crystal	space group	expt.	functional	remark	maximum zone-center phonon frequency (no LO-TO splitting) [cm^-1]
FeNi2	I4/mmm	-	PET-OMat-S (machine-learned potential)	without LO-TO splitting	281
HgZnSSe	R3m	-	LDA	without LO-TO splitting	314
orthorhombic W2MoSi6	Immm	-	PET-OMat-S (machine-learned potential)	without LO-TO splitting	447
trigonal ScCuTe2	P3m1	-	PBE	without LO-TO splitting	218
orthorhombic Ti2N2O	Cmc21	-	MACE-MPA-0 (machine-learned potential)	without LO-TO splitting	743
rhombohedral Zr2PtNiSn2	R3m	-	PBE	without LO-TO splitting	219
monoclinic SnGeSiN4	P21/m	-	SevenNet-l3i5 (machine-learned potential)	without LO-TO splitting	925
monoclinic Bi4AsTe4Cl	C2/m	-	MACE-MPA-0+D3(BJ) (machine-learned potential)	without LO-TO splitting	145
YScN2	P4/mmm	-	PBEsol	without LO-TO splitting	528
tetragonal RuCuAl4	I422	-	PET-OMAD-S (machine-learned potential)	without LO-TO splitting	364
hexagonal TaSiC2	P63mc	-	PET-OMat-S (machine-learned potential)	without LO-TO splitting	714
TiNbSi4	Pmma	-	PET-MAD-S 1.6 (machine-learned potential)	without LO-TO splitting	464
tetragonal RbZrFeAs2	I-4m2	-	PBEsol	without LO-TO splitting	279
monoclinic Fe2Ni3	C2/m	-	PET-OMat-S (machine-learned potential)	without LO-TO splitting	283
rhombohedral Ga4AlP4As	R3m	-	PBEsol	without LO-TO splitting	445
orthorhombic VTaNbC3	Imm2	-	PET-OMat-S (machine-learned potential)	without LO-TO splitting	678
MgSiO3	C2/m	MgSiO3 (R-3): highest zone-centre phonon 802 cm⁻¹ (powder, 293 K, Raman spectroscopy)	PBEsol	without LO-TO splitting	992
monoclinic In5GaAs6	Cm	-	PET-OMat-S (machine-learned potential)	without LO-TO splitting	221
rhombohedral PtCu4	R-3m	-	MACE-MPA-0 (machine-learned potential)	without LO-TO splitting	236
hexagonal TaNbC2	P-6m2	-	PBEsol	without LO-TO splitting	696
monoclinic BiSbTe3	P2/m	BiSbTe3 (alloy, R-3m): highest zone-centre phonon 155.5 cm⁻¹ (Raman)	PET-MAD-S 1.6+D3(BJ) (machine-learned potential)	without LO-TO splitting	168
Ga2CS	R3m	-	PET-MAD-S 1.6 (machine-learned potential)	without LO-TO splitting	646
InGa2P2As	Cm	-	PBEsol	without LO-TO splitting	364
orthorhombic VCoAg	Imm2	-	PBE	doubtful; without LO-TO splitting	266